LuAl3O6 (R3) by PBEsol+D3(BJ) -> elastic constant C33 309.7 GPa, elastic constant C44 110.0 GPa, Poisson's ratio (Hill average) 0.265, longitudinal speed of sound in a polycrystal 7.536 km/s, transverse speed of sound in a polycrystal 4.264 km/s, elastic Debye temperature 668.6 K
TaTe4 (P4/mcc) by DFT-LDA -> volume 27.8 Å³/atom; vs experiment: TaTe4 (P4cc): volume = 28.89 Å³/atom (diffraction)
In7AlN6Sb2 (Pm) by r2SCAN meta-GGA -> energy of formation -0.04 eV/atom
TiSi2O6 (C222) by PBE0 -> computed smallest direct gap 6.663 eV
LiNiO2 (Fd-3m) by PET-OMat-S (machine-learned potential) -> volume 8.7 Å³/atom
ZrNbN2 (P4/mmm), +1.2% biaxial strain in the (001) plane by AM05 -> density of states within about 0.2 eV of the Fermi level 0.464 states/eV per atom
Mg2Sn (Fm-3m), on the lattice of Mg2Pb by GGA-PBE -> density of states within about 0.2 eV of the Fermi level 0.105 states/eV per atom
Mg3Si (P63/m) by GGA-PBE (remark: doubtful: the k-mesh, or the interpolation on it, may be too coarse) -> density of states within about 0.2 eV of the Fermi level 0.353 states/eV per atom
Ca2TiSiO6 (P4/mmm), -1.5% uniaxial strain along [001] by GGA-PBE -> energy relative to the unstrained cell 2.173 meV/atom, uniaxial stress, positive in tension -4.243 GPa
ZrSiO4 (C2) by GGA-PBE -> energy of formation -3.04 eV/atom; vs experiment: ZrSiO4 (I41/amd): formation enthalpy = -2024 kJ/mol (298 K, NIST-JANAF thermochemical tables)
Co5Pt2Cu (P3m1), +1.5% biaxial strain in the (0001) plane, other dimensions held by r2SCAN meta-GGA -> net moment 1.22 μB/atom
CaCdAsI (Pmm2) by MACE-MPA-0 (machine-learned potential) -> volume 38.4 Å³/atom
zinc blende InP, +2% biaxial strain in the (001) plane, other dimensions held by GGA-PBEsol -> energy relative to the unstrained cell 8.066 meV/atom, mean in-plane stress, positive in tension 2.741 GPa
ScBiSe2Te, sheet by HSEsol (remark: doubtful) -> electron affinity 4.04 eV
BaCd2P2 (P-3m1), -0.5% biaxial strain in the (11-20) plane by GGA-PBEsol -> hole mass (harmonic mean over directions) 0.144 m_e
Ti3Al (P63/mmc), +2.4% shear strain between [0001] and [1-100] by MEAM (force field) -> energy relative to the unstrained cell 1.387 meV/atom, shear stress 1.089 GPa